Computed values

Compound & Space group & Functional & Remark & Result & experiment \\
\hline
RhTi$_2$H$_2$ & I4/mmm, #139 & r2SCAN meta-GGA & the magnetic order is undecided & magnetic moment 0.13 μ_B/atom & - \\
AgPO$_3$ (silver(I) metaphosphate) & P2$_1$/c, #14 & r2SCAN meta-GGA & - & calculated minimum direct energy gap 2.71 eV & - \\
CaB$_2$N$_2$H$_{10}$ (calcium amidoborane) & C2, #5 & r²SCAN+rVV10 & - & cell volume per atom 8.0 Å^3/atom & - \\
RbGe3NbO9 & P-6c2 & r²SCAN+rVV10 & - & cell volume per atom 15.6 Å^3/atom & volume 15.52 Å³/atom (diffraction) \\
SnThTl$_2$Te$_4$ & P2/c, #13 & r²SCAN+rVV10 & - & static k value 34.2 & - \\
HgCaO$_2$ & R$\bar{3}$m, #166 & an optimally tuned hybrid (PBE-based, with a spin-orbit correction) & - & calculated smallest vertical gap minus fundamental gap at the optimally tuned hybrid level 0.45 eV & - \\
Na2TaNbS4 & Pmma & r2SCAN meta-GGA & - & fractional contribution of intermode tunnelling to κ$_{ph}$ at T = 300 K from the phonon Boltzmann equation in r2SCAN 1 %; κ$_{ph}$ anisotropy (most conductive over least conductive direction) at T = 300 K in r2SCAN 5.0; κ$_{lat}$ along the lowest-conductivity axis (T = 300 K, r²SCAN) 3.92 W/(m K); r2SCAN average phonon linewidth-to-frequency ratio at 300 K 0.8 %; κ$_L$ along the highest-κ direction at 300 K (r2SCAN, BTE) 19.64 W/(m K); phonon mean free path at 50% cumulative lattice thermal conductivity at 300 K (BTE, r2SCAN) 61.0 nm & - \\
NaSbSe$_2$ & C2/c, #15 & r²SCAN+rVV10 & - & electron effective mass in the lightest direction 0.17 m₀; maximum directional electron effective mass 4.454 m₀; m*$_{DOS}$,e 1.525 m₀; splitting between the lowest and next conduction bands at the conduction band minimum 0.03 eV; hole effective mass in the lightest direction 0.191 m₀; maximum eigenvalue of the hole effective-mass tensor 0.807 m₀ & - \\
ZnYCsSe$_3$ & Cmcm, #63 & the Bethe-Salpeter equation (on r²SCAN's bands) & - & E$_b$^BSE (lowest singlet exciton) 0.386 eV; first bright exciton energy above S$_1$ 0.000 meV; energy of the first non-dark singlet exciton relative to the lowest singlet 0.000 meV; total oscillator strength density of the lowest-lying bright exciton 0.30 per nm³; lowest bright exciton oscillator strength for optimally polarised light 0.9 per nm³; exciton singlet–triplet splitting 78.9 meV & - \\
LiBCl$_4$ & I$\bar{4}$, #82 & r²SCAN+rVV10 & - & mass density 2.00 g cm⁻³; energy relative to competing phases 31 meV per atom; cohesive energy per atom 3.65 eV per atom & - \\
TlLiRb$_2$F$_6$ & Fm$\bar{3}$m, #225 & r2SCAN meta-GGA & - & formation energy per atom -2.69 eV per atom & - \\
HfK$_2$As$_6$O$_{12}$ & P2$_1$/c, #14 & r2SCAN meta-GGA & - & formation energy per atom -1.79 eV per atom & - \\
Be$_2$PtIr & Fm$\bar{3}$m, #225 & r2SCAN meta-GGA & - & magnetic moment 0.00 μ_B/atom & - \\
LiCaAs & Pnma & r2SCAN meta-GGA & - & cell volume per atom 20.5 Å^3/atom & - \\
Sn$_{20}$Cu$_3$K$_4$ & R3, #146 & r²SCAN+rVV10 & - & cell volume per atom 31.2 Å^3/atom & - \\
InKBr$_2$ & R$\bar{3}$m, #166 & HSE06 hybrid DFT & - & calculated minimum direct energy gap 3.46 eV & - \\
Li$_3$PS$_4$ (lithium tetrathiophosphate) & I$\bar{4}$3m, #217 & r2SCAN meta-GGA & - & mass density 2.09 g cm⁻³; energy relative to competing phases 64 meV per atom; cohesive energy per atom 3.49 eV per atom & - \\
Na$_2$CaC$_2$O$_6$ & P1, #1 & r2SCAN meta-GGA & - & static k value 7.8 & - \\
Co$_2$LuGe$_2$ & I4/mmm, #139 & r2SCAN meta-GGA & - & mass density 9.69 g cm⁻³; energy relative to competing phases -51 meV per atom; cohesive energy per atom 4.80 eV per atom; N(E$_F$) 0.42 per eV per atom & - \\
Cd2SnS4 & I-42m & r2SCAN meta-GGA & - & mass density 4.17 g cm⁻³; cohesive energy per atom 3.10 eV per atom & - \\
Pd$_3$FeH & Pm$\bar{3}$m, #221 & r2SCAN meta-GGA & - & root mean square Fermi velocity 3.61 10⁵ m/s; ω_p²(majority spin) − ω_p²(minority spin) 0.0 eV² & - \\
ScBaO$_2$F & P4/mmm, #123 & r2SCAN meta-GGA & - & high-frequency dielectric constant ε$_∞$ 3.87; min. optical phonon freq. 47 cm^-1; highest Γ-point phonon frequency including LO–TO splitting 655 cm^-1; refractive index for light polarised along the slowest principal axis 2.00; max. principal BEC of Sc 4.72 e & - \\
OsV$_3$Zr$_2$ & R$\bar{3}$m, #166 & r2SCAN meta-GGA & - & cell volume per atom 16.5 Å^3/atom & - \\
In$_2$ZnSeS$_2$ & P3m1, #156 & r²SCAN+rVV10, averaged at 300 K & - & avg. m$_h$* 0.70 m₀ & - \\